DFT results

| formula | symmetry | system | theory | remark | result | lab value |
|---|---|---|---|---|---|---|
| YFe₂Ge₂ | I4/mmm, #139 | cobalt incorporated on the iron sublattice, 1 in every 10 substituted | r2SCAN | - | density of states within about 0.4 eV of the Fermi level 0.678 states/eV per atom; spin polarisation near the Fermi level -33.00 %; net spin moment of the cell 21.1 μB; largest spin moment on one atom 2.424 μB | - |
| Pt5Ni3 | P4/mmm | - | r2SCAN | - | density of states within about 0.4 eV of the Fermi level 0.938 states/eV per atom; spin polarisation near the Fermi level -51.93 %; largest spin moment on one atom 1.060 μB | - |
| Ba₃SiO₅ | I4/mcm, #140 | niobium incorporated on the silicon sublattice, 1 in every 4 substituted | HSE06 | doubtful: it includes the strain energy of another functional's geometry | substitution energy 3.58 eV | - |
| Ba₂ZrSnO₆ | I4/mmm, #139 | sulfur incorporated on the oxygen sublattice, 1 in every 18 substituted | r2SCAN | - | calculated widest gap near the Fermi level 3.817 eV; calculated gap between filled and empty levels 3.817 eV | undoped BaZr0.5Sn0.5O3 (alloy, Pm-3m): band gap = 4.2 eV (UV-vis diffuse reflectance at room temperature) |
| BaPt₄Si₄ | - | film, in (100) orientation,, thickness t ≈ 13 Å (ordered-cell indices), Pd substitution at the outermost Pt sites | LDA | - | density of states within about 0.2 eV of the Fermi level 0.337 states/eV per atom | - |
| BiSeBr | - | neutral Se vacancy in a sheet, 36-atom cell, from the pure elements | mBEEF | doubtful: it includes the strain energy of another functional's geometry | formation energy 1.99 eV | - |
| NiCuSn₂ | Pmma, #51 | neutral vacant copper site, calculated in a cell of 32 atoms | rev-vdW-DF2 | - | density of states within about 0.4 eV of the Fermi level 0.484 states/eV per atom | - |
| Hf₂RuAu₆ | C2/m, #12 | (001) face, 12.4 Å slab | r2SCAN+SOC | doubtful: it includes the strain energy of another functional's geometry | surface energy 1.54 J/m2 | - |